Calculated properties

We ran DFT (r2SCAN) on BaTi2O5 (barium dititanate) (Pnma, No. 62) and found that its atomic volume is 14 Å3/atom. In the lab, BaTi2O5 (C2) shows a volume of 12.70 Å³/atom (293 K, diffraction).